Compound, Symmetry, Case, observed, Theory, Remark, Result
CsVN2, "Fd-3m, No. 227", uniaxially strained by +1% along [110], -, HSE06, -, average volume per atom 17.8 A^3/atom
chalcopyrite LiInSe2, I-42d, -, -, PBEsol, -, E_form -0.84 eV/atom
Zr3IrCoNiAl3, "P-6, No. 174", -, -, vdW-DF-C09, -, electronic density of states near the Fermi level (within about 0.4 eV) 0.549 states/eV per atom
Co, Fm-3m, -, "Debye temperature 410 K (cubic); Co (P63/mmc): transverse speed of sound 3.1 km/s (293 K); Co (hcp, P63/mmc): longitudinal speed of sound 5798 m/s (polycrystal)", MEAM (force field), -, polycrystalline P-wave velocity 5.942 km s⁻¹; polycrystalline transverse sound velocity 3.159 km s⁻¹; Debye temperature ΘD from the average sound velocity 471.8 K
Y6CuAuAl4, "I4/mmm, No. 139", -, -, r2SCAN, -, electronic density of states near the Fermi level (within about 0.4 eV) 0.554 states/eV per atom; polycrystalline shear modulus in the Voigt-Reuss-Hill approximation 34.42 GPa; E_VRH 88.76 GPa; elastic constant C11 125.8 GPa; elastic constant C12 20.17 GPa; elastic constant C13 63.03 GPa
Nb2GeO6, "C2/c, No. 15", -, -, evGW0@r2SCAN, -, theoretical smallest direct gap 3.468 eV
HfWO5, "C2/m, No. 12", "ε = +1% along [001], all other strain components zero", -, AM05, doubtful, conduction-band effective mass 1.31 m_e
Fe2In3, "P-3m1, No. 164", -, -, MACE-MPA-0 (machine-learned potential), -, elastic constant C11 74.04 GPa; elastic constant C12 126.6 GPa; elastic constant C13 41.19 GPa; elastic constant C33 176.8 GPa; elastic constant C44 27.72 GPa
BaPbTa2O6, "P4/mmm, No. 123", -2% (001) biaxial strain, -, v2-sregTM, -, electronic density of states near the Fermi level (within about 0.2 eV) 0.324 states/eV per atom
cubic calcium metasilicate perovskite, -, -, "CaSiO3 (wollastonite, P-1): longitudinal speed of sound 7.48 km/s, transverse speed of sound 4.26 km/s, Debye temperature 594 K (from elastic constants)", MACE-MPA-0 (machine-learned potential), -, polycrystalline P-wave velocity 10.46 km s⁻¹; polycrystalline transverse sound velocity 6.416 km s⁻¹; Debye temperature ΘD from the average sound velocity 1001 K
AuPd3, "Cmmm, No. 65", -, -, PBEsol+DMFT, -, largest persistent d-electron local moment in the paramagnet 0.119 μB; largest instantaneous d-electron local moment 0.700 μB; quasiparticle mass enhancement factor m*/mb 1.204
NbMoCo8Al2, "P3m1, No. 156", -, -, HSE06, doubtful, average volume per atom 13.0 A^3/atom
RbClF6, "R-3m, No. 166", fixed KClF6 cell, -, LDA, -, theoretical band gap 2.72 eV
Mg2CuInSe4, "P1, No. 1", Cm atomic arrangement with 54% mixed pairs, -, MACE-MPA-0 (machine-learned potential), -, average volume per atom 26.2 A^3/atom
K4Ca4AsP3, P-1, -, -, PET-OMat-S (machine-learned potential), -, polycrystalline shear modulus in the Voigt-Reuss-Hill approximation 10.65 GPa; E_VRH 27.67 GPa; ω_max(Γ) of the simulation cell 261.6 cm⁻¹; configurational energy (I4mm ordering taken as zero) -0.097 meV atom⁻¹; Poisson's ratio (Voigt–Reuss–Hill average) 0.299; polycrystalline P-wave velocity 4.232 km s⁻¹
CsBaH3, "Pm-3m, No. 221", -, -, PBEsol+SOC, -, conduction-band effective mass 0.48 m_e
Fe3Sn, P63/mmc, +0.5% biaxial strain in the (10-10) plane, -, r2SCAN, -, theoretical band gap 0.00 eV
ordered Cs0.5Rb0.5Te0.5Se0.5, "P3m1, No. 156", -, -, PBEsol+D3(BJ), -, theoretical smallest direct gap 1.009 eV
KNi2IO6, "R3, No. 146", -, -, HSE06, not the ground state, magnetization M 0.40 Bohr magnetons per atom
chlorine, "I4/m, No. 87", -, -, HSE06+D3, -, a 12.00 Å; lattice constant c 4.031 Å
LiNbRhIn, "F-43m, No. 216", fixed LiNbRhAl cell, -, MACE-MPA-0 (machine-learned potential), -, polycrystalline P-wave velocity 6.464 km s⁻¹; polycrystalline transverse sound velocity 3.323 km s⁻¹; Debye temperature ΘD from the average sound velocity 454.5 K
ordered Sn0.25Ge0.75Se0.75Te0.25, "Amm2, No. 38", "(100) in-plane biaxial strain of +2%, no out-of-plane cell relaxation", -, HSE06, -, mean nearest-neighbour (NN) spacing 2.686 Å; minimum first-shell coordination distance d_min of Se 2.553 Å; maximum first-shell bond length around selenium 3.502 Å
V3Mn4Ga, Pmmm, -, -, MACE-MPA-0 (machine-learned potential), -, average volume per atom 12.2 A^3/atom
n-decane (C10H22), -, pressure: 1 GPa, -, rVV10, doubtful, conduction-band effective mass 0.82 m_e
B2 PdCu, Pm-3m, -, formation enthalpy -25.3 kJ/mol, SevenNet-l3i5 (machine-learned potential), -, E_form -0.13 eV/atom
SrMoWS6, "C2, No. 5", -, -, PBEsol, -, average volume per atom 22.9 A^3/atom
Co3Ni2, "P4/mmm, No. 123", -, -, optB88-vdW, -, E_form 0.01 eV/atom
ramsdellite TiO2, Pnma, +3% uniaxial strain along [010], "unstrained TiO2 (anatase, I41/amd): electron mass 1 m_e (smallest effective mass, slightly oxygen-deficient)", GFN1-xTB (tight binding), doubtful, conduction-band effective mass 3.78 m_e
NbV2P, "Cmcm, No. 63", -3% (001) biaxial strain, -, PET-OMat-S (machine-learned potential), -, average volume per atom 13.7 A^3/atom
Cd5BeSe4Te2, P3m1, -, -, r2SCAN, -, elastic constant C11 46.25 GPa; elastic constant C12 55.38 GPa; elastic constant C13 36.03 GPa; elastic constant C33 94.58 GPa; elastic constant C44 11.76 GPa
ordered In0.6Al0.4P0.4As0.6, "Imm2, No. 44", -, -, r2SCAN, -, reciprocal of the direction-averaged inverse hole effective mass 0.205 m_e
Ti4MoRu3, "P4/mmm, No. 123", -, -, r2SCAN-L, -, average volume per atom 14.9 A^3/atom